{"compound": "orthorhombic C3 F3 La1 O9 Y2", "space_group": "Amm2, orthorhombic", "method": "LDA", "remark": "doubtful: it includes the strain energy of another functional's geometry", "E_f [eV atom⁻¹]": -3.0}
{"compound": "monoclinic As4 Ti1 V3 Zr4", "space_group": "C2/m, monoclinic", "method": "PET-MAD-S 1.6 (machine-learned potential)", "vt (polycrystal) [km s⁻¹]": 3.054, "elastic Debye temperature θD [K]": 394.0}
{"compound": "tetragonal Ca1 Cu1 Mg1 Si2", "space_group": "I-4m2, tetragonal", "method": "TPSS", "mean atomic volume [Å^3/atom]": 19}
{"compound": "Sr4Te2Br3Cl", "space_group": "Cm", "method": "HSE06+D3(BJ)", "remark": "doubtful", "hole conductivity effective mass (directional harmonic mean) [m_0]": 0.719}
{"compound": "PtLiAgSb", "space_group": "F-43m", "method": "AM05", "E_f [eV atom⁻¹]": -0.4}
{"compound": "rhombohedral B2 Ca1 O6 Sn1", "space_group": "R-3c, rhombohedral", "method": "MACE-MPA-0 (machine-learned potential)", "mean atomic volume [Å^3/atom]": 11, "experiment": "B2 Ca1 O6 Sn1 (R-3): volume = 10.96 Å³/atom (diffraction)"}
{"compound": "monoclinic Ga1 In1 Se2", "space_group": "P2_1/m, monoclinic", "method": "r2SCAN", "mean nearest-neighbour distance of Se [Å]": 2.399}
{"compound": "B19 WIr", "space_group": "Pmma, orthorhombic", "system": "-0.75% biaxial strain in the (010) plane", "method": "HSE06", "lowest zone-center optical phonon frequency (negative if imaginary) [1/cm]": 76.56}
{"compound": "NaAl2BiO6", "space_group": "R3", "method": "r2SCAN", "me* [m_0]": 0.40}
{"compound": "tetragonal Al1 In3 Sb4", "space_group": "I-42m, tetragonal", "method": "PBEsol", "bulk elastic modulus [GPa]": 45}
{"compound": "tetragonal As2 Ge2 Hf1 Zr1", "space_group": "P4mm, tetragonal", "method": "vdW-DF-cx", "calculated bandgap energy [eV]": 0.0}
{"compound": "Al2Hf2O7", "space_group": "C2/m", "method": "r2SCAN+D3(BJ)-ATM", "remark": "without LO-TO splitting", "highest optical phonon frequency at Γ [1/cm]": 920}
{"compound": "monoclinic Au2 Cs1 K2 Rb1 Sb2", "space_group": "Pm, monoclinic", "method": "r2SCAN", "mean atomic volume [Å^3/atom]": 37}
{"compound": "Bi4Se3O4", "space_group": "Amm2", "method": "PBEsol", "me* [m_0]": 0.38}
{"compound": "tetragonal As2 Mg4 O1", "space_group": "I4/mmm, tetragonal", "method": "LDA", "static dielectric constant κ": 28}
{"compound": "rhombohedral Pt1 Sr1 Zn2", "space_group": "R-3m, rhombohedral", "method": "r2SCAN", "mean atomic volume [Å^3/atom]": 22}
{"compound": "tetragonal Be2 Hg2 S5 Zn1", "space_group": "I-4m2, tetragonal", "method": "r2SCAN", "remark": "without LO-TO splitting", "highest optical phonon frequency at Γ [1/cm]": 569}
{"compound": "tetragonal Cu8 Pd1 Pt1", "space_group": "P4/m, tetragonal", "method": "LDA", "remark": "doubtful", "electronic density of states near the Fermi level (within about 0.2 eV) [states/eV per atom]": 0.391}
{"compound": "BaTiF6", "space_group": "Fm-3m", "method": "MVS", "remark": "doubtful", "me* [m_0]": 5.94}
{"compound": "D1a MoNi4", "system": "-1.5% biaxial strain in the (001) plane", "method": "HSE06", "mean atomic volume [Å^3/atom]": 11, "experiment": "unstrained MoNi4 (I4/m): volume = 11.66 Å³/atom (diffraction)"}
{"compound": "TiSi2C3", "space_group": "P3m1", "system": "-1% uniaxial strain along [0001]", "method": "PBEsol", "mean atomic volume [Å^3/atom]": 11}
{"compound": "orthorhombic Ag3 Se2 Ta1 Te2", "space_group": "Cmm2, orthorhombic", "method": "HSE06", "calculated smallest direct gap [eV]": 2.526}
{"compound": "LiIrS2", "space_group": "P-3m1", "method": "PET-MAD-S 1.6 (machine-learned potential)", "E_f [eV atom⁻¹]": -0.9}
{"compound": "monoclinic S1 Se1 Si1", "space_group": "C2/m, monoclinic", "method": "r2SCAN+D3(BJ)", "lowest zone-center optical phonon frequency (negative if imaginary) [1/cm]": 61.17}
{"compound": "monoclinic Ba2 Cu3 O6 Sr1", "space_group": "C2/m, monoclinic", "method": "HSE06", "mean atomic volume [Å^3/atom]": 14}
{"compound": "elpasolite Cs2KCuF6", "system": "-1.6% biaxial strain in the (111) plane", "method": "evGW0@r2SCAN", "calculated bandgap energy [eV]": 6.4}
{"compound": "rhombohedral Li1 S2 Y1", "space_group": "R-3m, rhombohedral", "method": "PBEsol", "remark": "doubtful", "directionally averaged lattice thermal conductivity κL at 300 K [W/mK]": 3.543, "κL perpendicular to c at 300 K [W/mK]": 4.498, "mean phonon thermal conductivity κph at 300 K, excluding phonon-isotope scattering [W/mK]": 3.554}
{"compound": "trigonal Cd1 Hg5 Te6", "space_group": "P31m, trigonal", "method": "r2SCAN", "E_f [eV atom⁻¹]": -0.3}
{"compound": "tetragonal Cl5 In2 K3", "space_group": "I4/mmm, tetragonal", "method": "PBEsol", "mean atomic volume [Å^3/atom]": 31}
{"compound": "hexagonal Ga3 Ge2 Ti3 Zn1", "space_group": "P-62m, hexagonal", "system": "on the lattice of Sc3ZnGa3Ge2", "method": "rSCAN", "electronic density of states near the Fermi level (within about 0.2 eV) [states/eV per atom]": 0.742}
{"compound": "Y3ZrO", "space_group": "Pm-3m", "method": "rSCAN", "electronic density of states near the Fermi level (within about 0.2 eV) [states/eV per atom]": 1.199}
{"compound": "monoclinic Cd3 P3 S2 Sc3 Se1", "space_group": "Cm, monoclinic", "method": "LDA", "calculated bandgap energy [eV]": 1.8}